[DFT (PBEsol)] RbY₂TlS₄ (P-6m2, hexagonal), (11-20) slab, 8.0-Å-thick slab: E_vac − E_VBM = 4.51 eV
[r2SCAN meta-GGA] Cs₂TlVSe₄ (I-42m, tetragonal), (100) slab, 8.4-Å-thick slab: CBM depth below vacuum = 3.64 eV
[r²SCAN0] åkermanite-type Sr₂CuSi₂O₇: magnetic moment = 0.08 μB/atom
[HSE06 hybrid DFT] MgO2 (Pa-3), Ge substituting for Mg, 1 in 16: theoretical width of the largest electronic gap close to EF = 3.871 eV, theoretical occupied-unoccupied gap = 3.871 eV [expt.: MgO2 (Pa-3): optical gap 4.41 eV (nanostructure, UV-Vis absorption)]
[PET-OMat-S (machine-learned potential)] Zr₂MoGe₂ (P4/mbm, tetragonal): ΔHf = -0.67 eV per atom
[DFT (PBEsol)] CaAg₄Bi (F-43m, cubic): DOS within ~0.4 eV of EF = 0.339 states/eV per atom
[DFT (PBEsol)] MgInVCl₆ (P312, trigonal): θD from the mean sound velocity = 203.4 K
[DFT (PBEsol)] NaAu₃Co₄O₈ (Imm2, orthorhombic): ΔHf = -0.88 eV per atom
[DFT-LDA] Ca₂MgRuO₆ (C2/m, monoclinic), Mg_Ru⁰, 40-site supercell: DOS within ~0.4 eV of EF = 0.451 states/eV per atom, total spin magnetic moment of the cell = 0.001 μB, maximum atom-resolved spin moment = 0.001 μB
[DFT (PBEsol)] Au6In2Sn (C2/m), (100) surface, 8.7 Å film: surface energy γ = 0.81 J/m^2
[HSE06+BSE] Ba3RaF8 (Pm-3m): 589 nm refractive index with excitonic contributions included = 1.603
[HSE06 hybrid DFT] Pt6AuSn (P4/mmm), neutral Pt vacancy (next to 2 Au, 8 Pt and 2 Sn), 32-atom cell: DOS within ~0.4 eV of EF = 0.636 states/eV per atom
[vdW-DF-C09] Mg3La (P63/mmc), (0001) surface, 10.5 Å film (remark: doubtful: it includes the strain energy of another functional's geometry): surface energy γ = 0.98 J/m^2
[r²SCAN+SOC] Ag₉Cu (Pmmm, orthorhombic), Bᵢ⁰, 40-site supercell: DOS within ~0.4 eV of EF = 0.261 states/eV per atom
[r2SCAN meta-GGA] WCo (R-3m, rhombohedral), (11-20) slab, 6.7-Å-thick slab: surface energy γ = 2.81 J/m^2
[DFT-LDA] α-RuP₄ (P2₁/c, monoclinic), (010) slab, 11.6-Å-thick slab (remark: doubtful: it includes the strain energy of another functional's geometry): surface energy γ = 2.16 J/m^2
[r²SCAN+SOC] Ba₃SrPt₃ (R-3, rhombohedral): DOS within ~0.4 eV of EF = 0.496 states/eV per atom
[DFT (PBEsol)] Cd₄S₃Se (Pmn2₁, orthorhombic), (110) slab, 10.9-Å-thick slab: surface energy γ = 0.37 J/m^2
[SevenNet-l3i5 (machine-learned potential)] Mg₅ZnGe₃O₁₂ (P1, triclinic): bulk modulus B0 = 99 GPa
[rev-vdW-DF2] H2InCl5 (P1): lattice parameter along the a axis = 5.152 Å, b lattice parameter = 6.478 Å, lattice parameter c = 6.676 Å, D_calc = 2.571 g/cm3, ⟨dNN⟩ = 1.778 Å, mean bond length at the In site for 4-fold coordination = 2.421 Å
[TM] AlInGa₆Te₄Se₄ (P1, triclinic) (remark: doubtful: it includes the strain energy of another functional's geometry): InGa₃Te₂Se₂–AlGa₃Te₂Se₂ mixing energy (Cm endmembers as reference) = -0.340 meV per atom
[PET-MAD-S 1.6+D3(BJ) (machine-learned potential)] NaHF₂ (Pnnm, orthorhombic): volume = 10.7 Å³ per atom [expt.: NaHF2 (R-3m): volume 11.98 Å³/atom (diffraction)]
[r²SCAN+rVV10] Ge8SSe7 (Cm), neutral Cu interstitial, 32-atom cell, from the pure elements: energy of formation = 1.26 eV
[DFT-LDA] ZnSiN2 (R3m), neutral Si interstitial, 28-atom cell, from the pure elements (remark: doubtful: it includes the strain energy of another functional's geometry): energy of formation = 3.08 eV
[HSE06 hybrid DFT] TiAl₃ (I4/mmm, tetragonal), Fe_Al (site 2 of 5), 8.33% Fe doping: DOS within ~0.4 eV of EF = 0.329 states/eV per atom, spin polarisation of the electronic states near the Fermi level = 9.29 %, total spin magnetic moment of the cell = 2.28 μB, maximum atom-resolved spin moment = 3.186 μB
[DFT (PBEsol)] cubic ReO₃ (Pm-3m, cubic): DOS within ~0.4 eV of EF = 0.232 states/eV per atom
[HSE06+D3] Pd3V2S8 (P-3m1), sheet, 3 layers: CBM depth below vacuum = 5.11 eV
[HSE06 hybrid DFT] BaNiRuGe₂ (I-4m2, tetragonal), Ru_Ni⁰, 25-site supercell: DOS within ~0.4 eV of EF = 0.294 states/eV per atom
[TM] Mg₄RhPd₂Ag (R-3m, rhombohedral), V_Rh⁰, 32-site supercell: DOS within ~0.4 eV of EF = 0.402 states/eV per atom
[GAM] CaCu₃SiGe₃O₁₂ (R-3, rhombohedral): magnetic moment = 0.15 μB/atom
[HSE06 hybrid DFT] TlPbBr₃ (Cmcm, orthorhombic), Se_Br (2-fold site), 1 out of 18: lattice parameter along the a axis = 4.440 Å, b lattice parameter = 14.62 Å, lattice parameter c = 11.17 Å, mean distance between the dopant and its 2 nearest neighbours = 2.997 Å, relative variation of the volume per atom = 0.070 %
[DFT (PBEsol)] NaCl-type LuS, Cl_S, 6.25% Cl doping: lattice parameter along the a axis = 5.312 Å, mean distance between the dopant and its 6 nearest neighbours = 2.786 Å, relative variation of the volume per atom = 0.338 %